Simulation summary

Sc4Rh3Cu in Im-3m by r²SCAN → V/N 16.6 Å3/atom
Sr2NbO4 in I4/mmm by r²SCAN → V/N 14.6 Å3/atom
TbPdTl in P-62m, #189 by r²SCAN → V/N 22.2 Å3/atom [lab value: volume = 21.80 Å³/atom (diffraction)]
SrNi₂(AsO₄)₂ in R-3, #148 by r2SCAN+U → V/N 12.1 Å3/atom